| compound | space group | system | method | remark | result | lab value |
|---|---|---|---|---|---|---|
| EuSb₂Nb₂O₉ | Cmc2₁, #36 | - | PBE+U | - | formation energy per atom -2.67 eV per atom | - |
| ordered Ta₁.₅Nb₀.₅TiC₃ | Pm, #6 | +1.5% biaxial strain in the (001) plane | DFT-PBE | - | N(E) within ~0.4 eV of EF 0.328 states/eV per atom; energy relative to the unstrained structure 8.956 meV/atom; half-trace of the in-plane stress tensor (compression negative) 8.637 GPa | - |
| Ge2SnTiO6 | Fm-3m | at 3 GPa | DFT-PBEsol | - | cell volume per atom 11.9 Å3/atom | - |
| CdNTe3 | C2/m | - | PBE+D3(BJ) | - | average nearest-neighbor distance at the 4-coordinate N site 2.338 Å | - |
| VTi₂CN₂ | C2, #5 | Imm2 order | DFT-PBEsol | - | N(E) within ~0.4 eV of EF 0.458 states/eV per atom; relative energy E_rel (reference: Immm ordering) -1.948 meV/atom | - |
| 15R-zinc sulfide | - | +6.75% shear strain between [11-20] and [1-100] | mBJ | - | calculated direct gap Eg,dir 3.649 eV | unstrained ZnS (β, F-43m): band gap = 3.6 eV (0 K) |
| TbAs | Fm-3m | +1% uniaxial strain along [110], other dimensions held | DFT-PBEsol | - | N(E) within ~0.2 eV of EF 3.024 states/eV per atom; avg. Fermi velocity vF 0.473 10⁵ m/s; spin polarization ratio near the Fermi energy -95.66 %; largest atomic spin magnetic moment 5.798 μ_B; energy relative to the unstrained structure 0.788 meV/atom; uniaxial normal stress (compression negative) 1.407 GPa | unstrained TbAs (Fm-3m): ordered moment = 7.7 μB (for Tb, at a low temperature, by neutron diffraction) |
| ZrGe₂SiO₈ | P2/m, #10 | - | SevenNet-l3i5 (machine-learned potential) | - | formation energy per atom -2.14 eV per atom | - |
| LuNbO₄ (lutetium niobate) | P2₁, #4 | - | DFT-PBEsol | doubtful | hole effective mass mh* harmonically averaged over directions 2.666 m_0 | - |
| Ge₅Si | P3m1, #156 | +2% biaxial strain in the (0001) plane | PET-MAD-S 1.6 (machine-learned potential) | without LO-TO splitting | ω_max(Γ) 384 cm^-1 | - |
| SnPbCl₆ | R3, #146 | - | PET-OMat-S+D3(BJ) (machine-learned potential) | - | c44 5.22 GPa; isotropic Poisson ratio (VRH) 0.318 | - |
| Bi₃Ga₂In | P3m1, #156 | - | SevenNet-l3i5 (machine-learned potential) | - | cell volume per atom 35.6 Å3/atom | - |